Calculated properties

Q: What does PET-OMat-S+D3(BJ) (machine-learned potential) give for Cu$_{2}$ZnSnS$_{4}$ in No. 31?
A: The volume per atom is 20 Å³/atom.
In experiments on Cu2ZnSnS4 (I-4), the volume is 20.02 Å³/atom (293 K, diffraction).

Q: What does PET-OMat-S (machine-learned potential) give for Ru$_{2}$PdSi$_{2}$ in No. 127?
A: The lowest q = 0 optical phonon frequency ν$_{opt}$ (minus sign if imaginary) is -39.44 cm-1.

Q: What does LAK give for Ba$_{2}$FeNbO$_{6}$ in No. 123 (initial space group Cm) (remark: doubtful: it includes the strain energy of another functional's geometry)?
A: The energy relative to the P4/mmm phase is -0.01 meV/atom.

Q: What does SevenNet-l3i5 (machine-learned potential) give for YMnFeGe$_{2}$ in No. 119?
A: The volume per atom is 17 Å³/atom.

Q: What does DFT (r2SCAN) give for OsSn2 in I4/mcm (+3% uniaxial strain along [100]) (remark: doubtful)?
A: The theoretical density is 11.81 g/cm³.

Q: What does HISS give for Pd5Ag in C2/m (+2% biaxial strain in the (001) plane)?
A: The calculated E$_{gap}$ is 0.0 eV.

Q: What does r²SCAN+SOC give for LiGa$_{3}$ in No. 221?
A: The density of states within about 0.4 eV of the Fermi energy is 0.276 states/eV per atom.

Q: What does DFT-PBEsol give for TlYbSe$_{2}$ in No. 194 (remark: 4f levels left out)?
A: The shear modulus (VRH average) is 25.79 GPa, the isotropic Young's modulus in the Voigt–Reuss–Hill (VRH) scheme is 65.31 GPa, the elastic modulus C$_{11}$ is 76.91 GPa, the elastic modulus C$_{12}$ is 27.75 GPa and the elastic modulus C$_{13}$ is 30.87 GPa.